First-principles data

HfZrSe₄ (P3̄m1) ((0001) biaxial strain, ε∥ = +2%, ε⊥ = 0) was studied in HSE06, where its computed band gap equals 0.91 eV.
Within WC, aluminum trifluoride (R3̄c) (at the lattice parameters of CrF₃) (remark: doubtful) is found to have a hole mass (harmonic mean over directions) of 2.671 m_e.
Ga2CO (R3m) was studied in WC (remark: doubtful: it includes the strain energy of another functional's geometry), where its formation energy equals -0.46 eV/atom.
Within r²SCAN, Zn₂Sn₂GeO₈ (C2/m) is found to have a density of 5.849 g/cm³, a mean distance to the nearest neighbour of 1.945 Å, a lattice constant a of 13.01 Å, a lattice constant b of 3.109 Å, a lattice constant c of 9.828 Å and a β of the conventional cell of 125.6 °.
Within PET-OMat-S (machine-learned potential), HgAs₂O₆ (P3̄1m) ((0001) biaxial strain, ε∥ = +2.25%, ε⊥ = 0) is found to have an energy relative to the unstrained cell of 14.29 meV/atom and a mean in-plane stress, positive in tension of 7.982 GPa.
Within mBJ, Sc₂InGaO₆ (Cm) (biaxial ε∥ = +2.4%, (001) plane) is found to have a hole mass (harmonic mean over directions) of 3.040 m_e.
LaNi₂Ge₂ (I4/mmm) (at the lattice parameters of LaNi₂P₂) was studied in r2SCAN+rVV10, where its density of states within about 0.2 eV of the Fermi level equals 0.743 states/eV per atom.
Ba₂ZrTiO₆ (P4/mmm) (biaxial ε∥ = +1.2%, (001) plane) was studied in HSE06, where its computed smallest direct gap equals 3.822 eV.
Within r²SCAN, Ge₂BiSbS₅ (Cm) (uniaxial strain ∥ [001]: -0.5%) is found to have an energy relative to the unstrained cell of 0.136 meV/atom and a uniaxial stress, positive in tension of -0.279 GPa.
layered perovskite Sr2MoO4 (I4/mmm) (+1.6% biaxial strain in the (100) plane) was studied in PBE, where its density of states within about 0.2 eV of the Fermi level equals 0.351 states/eV per atom.
Na₂GeS₃ (Cmc2₁) was studied in rSCAN, where its hole mass (harmonic mean over directions) equals 1.349 m_e.
Within PBEsol, molybdenum monophosphide (P6₃/mmc) (biaxial ε∥ = +1.5%, (101̄0) plane) is found to have a computed band gap of 0.00 eV. Measurements on unstrained MoP (P-6m2) find a band gap of 0 eV (a metal, no gap).
MgV₂O₄ (I4₁/amd) was studied in vdW-DF-cx, where its magnetic moment equals 0.00 μB/atom.
LuAlZr₂O₇ (Imma) was studied in PBEsol, where its electron effective mass equals 0.41 m_e.
ZrTiSi2 (Pmn21) was studied in PBE, where its lattice constant a equals 3.729 Å, its lattice constant b equals 6.768 Å, its lattice constant c equals 5.184 Å, its density equals 4.957 g/cm³, its mean distance to the nearest neighbour equals 2.545 Å and its shortest distance from Si to its first shell of neighbours equals 2.442 Å.
Li2FeP2Se6 (P312) was studied in PBE, where its magnetic moment equals 0.36 μB/atom.
Within PBE, GeBiSb₃Se₇ (P3m1) is found to have a computed band gap of 0.15 eV.
Within PBEsol, Mg₆ZnS₇ (R3̄m) (remark: without LO-TO splitting) is found to have a highest zone-center phonon of 397 cm-1.
NaLiCu₂S₂ (Immm) was studied in r²SCAN, where its volume equals 22.6 Å³/atom.
Within PBEsol, TiSiC₂ (R3m) (biaxial ε∥ = -1.5%, (0001) plane) is found to have an energy relative to the unstrained cell of 6.942 meV/atom and a mean in-plane stress, positive in tension of -6.471 GPa.
Within r²SCAN, Ni₄AgZn₅ (P4/mmm) (uniaxial strain ∥ [110]: +1.5%) is found to have a computed band gap of 0.00 eV.
Within r²SCAN, Ga₈SnGeO₁₆ (P1̄) ((010) biaxial strain, ε∥ = -3%, ε⊥ = 0) (remark: doubtful) is found to have a hole mass (harmonic mean over directions) of 3.083 m_e.
Within PET-OMAD-S (machine-learned potential), S-phase MgCuAl₂ is found to have a volume of 16.2 Å³/atom. When MgCuAl2 (Cmcm) is measured, the volume is 16.55 Å³/atom (diffraction).
Ag₂Cu₃NiSn₂ (Amm2) (biaxial ε∥ = +1%, (001) plane) was studied in CHGNet 0.3.0 (machine-learned potential), where its volume equals 16.1 Å³/atom.